compound, symmetry, system, method, result, lab value
Y3ScIn4B4N12, P3m1, -, DFT (PBEsol), "C33 91.58 GPa; C44 44.57 GPa; Poisson's ratio (Voigt–Reuss–Hill average) 0.263; longitudinal sound velocity v_l (polycrystalline) 5.230 km/s; speed of sound (shear waves, polycrystal) 2.965 km/s; elastic Debye temperature θ_D 423.8 K", -
Al3As2N, No. 119, -, DFT (PBEsol), "C33 111.0 GPa; C44 53.33 GPa; Poisson's ratio (Voigt–Reuss–Hill average) 0.289; Vickers hardness predicted by an empirical model 7.069 GPa; longitudinal sound velocity v_l (polycrystalline) 6.416 km/s; speed of sound (shear waves, polycrystal) 3.497 km/s", -
NiO, No. 166, -, PBE+U, "C33 326.8 GPa; C44 117.1 GPa; Poisson's ratio (Voigt–Reuss–Hill average) 0.271; longitudinal sound velocity v_l (polycrystalline) 7.294 km/s; speed of sound (shear waves, polycrystal) 4.091 km/s; elastic Debye temperature θ_D 638.7 K", "Poisson's ratio = 0.28 (single crystal, 298 K, Voigt-Reuss-Hill average of measured pseudocubic elastic constants), longitudinal speed of sound = 6.58 km/s (trigonal, single crystal, 296 K, Hill average from single-crystal constants, ultrasonic pulse), transverse speed of sound = 3.614 km/s (trigonal, single crystal, 300 K, Hill average from single-crystal constants, ultrasonic pulse), Debye temperature = 571.8 K (trigonal, single crystal, 300 K, from elastic constants, ultrasonic pulse)"
calcite-type AlBO3, -, -, DFT (PBEsol), "C33 328.5 GPa; C44 113.6 GPa; Poisson's ratio (Voigt–Reuss–Hill average) 0.229; longitudinal sound velocity v_l (polycrystalline) 10.66 km/s; speed of sound (shear waves, polycrystal) 6.319 km/s; elastic Debye temperature θ_D 1044 K", -
F4NaY, No. 166, -, DFT-LDA, "C33 77.42 GPa; C44 32.36 GPa; Poisson's ratio (Voigt–Reuss–Hill average) 0.259; longitudinal sound velocity v_l (polycrystalline) 5.354 km/s; speed of sound (shear waves, polycrystal) 3.055 km/s; elastic Debye temperature θ_D 432.0 K", -
BiNa3O4, No. 121, -, DFT-LDA, "C33 58.55 GPa; C44 24.55 GPa; Poisson's ratio (Voigt–Reuss–Hill average) 0.385; longitudinal sound velocity v_l (polycrystalline) 3.954 km/s; speed of sound (shear waves, polycrystal) 1.708 km/s; elastic Debye temperature θ_D 226.2 K", -
Br2KPTi, No. 187, constrained to the KHfPBr2 lattice, DFT (PBEsol), C33 58.80 GPa; C44 17.16 GPa; Poisson's ratio (Voigt–Reuss–Hill average) 0.354, -
InLi2LuO4, No. 119, -, DFT (r2SCAN), C33 75.03 GPa; C44 74.70 GPa, -